DFT results

Compound	Space group	System	experimental value	Theory	Remark	Result
TaNTe	R-3m, rhombohedral	-	-	r2SCAN+D3(BJ)	-	density of states within about 0.2 eV of the Fermi level 0.278 states/eV per atom
TiMo	I4/mmm	-	-	HISS	-	density of states within about 0.2 eV of the Fermi level 0.934 states/eV per atom
Y2HfNbSi2	P-4m2	on the lattice of Y2TaNbSi2	-	HSE06	-	density of states within about 0.2 eV of the Fermi level 0.609 states/eV per atom
Hf4Al2CN	P-3m1	-	-	HSE06	-	density of states within about 0.2 eV of the Fermi level 0.273 states/eV per atom
ordered BaZn2CdAl0.5Ga0.5	Amm2, orthorhombic	-	-	r2SCAN+rVV10	-	density of states within about 0.2 eV of the Fermi level 0.435 states/eV per atom
Li2PtSb	F-43m, cubic	-	-	LDA	-	density of states within about 0.2 eV of the Fermi level 0.292 states/eV per atom; mean Fermi velocity 8.461 10⁵ m/s
CrMn2Ni	Fm-3m	-	-	PBEsol	doubtful	density of states within about 0.2 eV of the Fermi level 1.125 states/eV per atom; mean Fermi velocity 1.985 10⁵ m/s; spin polarisation near the Fermi level -55.56 %; largest spin moment on one atom 2.391 μB
bcc Mo	-	+1% uniaxial deformation along [110], cell otherwise fixed	Mo (Im-3m): product of resistivity and mean free path 6.2 10⁻¹⁶ Ω m² (film, 295 K, by Fuchs' model, Fuchs-Sondheimer fit of resistivity against thickness); unstrained Mo (Im-3m): plasma energy 7.5 eV	LDA (VWN)	-	density of states within about 0.2 eV of the Fermi level 0.639 states/eV per atom; mean Fermi velocity 7.803 10⁵ m/s; Drude plasma energy (mean over directions) 8.559 eV; resistivity times mean free path, ρλ (mean over directions) 6.102 10⁻¹⁶ Ω m²
Pt2CuSi	P4/mmm, tetragonal	in the Rh2CuSi lattice	-	rSCAN	-	density of states within about 0.2 eV of the Fermi level 0.372 states/eV per atom; mean Fermi velocity 6.437 10⁵ m/s
SrPdSb	P-6m2, hexagonal	+3% uniaxial deformation along [1-100]	-	HSE06	-	density of states within about 0.2 eV of the Fermi level 0.471 states/eV per atom; mean Fermi velocity 6.303 10⁵ m/s; energy relative to the unstrained cell 2.753 meV/atom; uniaxial stress, positive in tension 1.202 GPa
ZrGaZn2	I4/mmm, tetragonal	in the ZrGaAl2 lattice	-	LDA+SOC	-	density of states within about 0.2 eV of the Fermi level 0.751 states/eV per atom; mean Fermi velocity 4.467 10⁵ m/s
Ca2AuGa3	Cm	-1.6% uniaxial strain along [001]	-	r2SCAN	-	density of states within about 0.2 eV of the Fermi level 0.359 states/eV per atom; energy relative to the unstrained cell 1.278 meV/atom; uniaxial stress, positive in tension -1.393 GPa
MgPd2In3	P6/mmm, hexagonal	-	-	vdW-DF-C09	-	density of states within about 0.2 eV of the Fermi level 0.375 states/eV per atom
HfNbGe2	R-3m, rhombohedral	-	-	HSE06	-	density of states within about 0.2 eV of the Fermi level 0.453 states/eV per atom; mean Fermi velocity 4.834 10⁵ m/s
AlY2Sc	P4/mmm	-	-	HSE06	-	density of states within about 0.2 eV of the Fermi level 0.891 states/eV per atom; mean Fermi velocity 2.712 10⁵ m/s
HfCuZn2	F-43m, cubic	-	-	WC	-	density of states within about 0.2 eV of the Fermi level 0.334 states/eV per atom; mean Fermi velocity 7.064 10⁵ m/s